crystal & symmetry & system & experiment & functional & computed electronic band gap [eV] \\
\hline
tungsten sulfide (WS$_2$) & #194 & free-standing 2D crystal, layer count 2 & WS2 (monolayer, P63/mmc): optical gap = 1.97 eV (monolayer, photoluminescence) & HSE06 hybrid DFT & 1.91 \\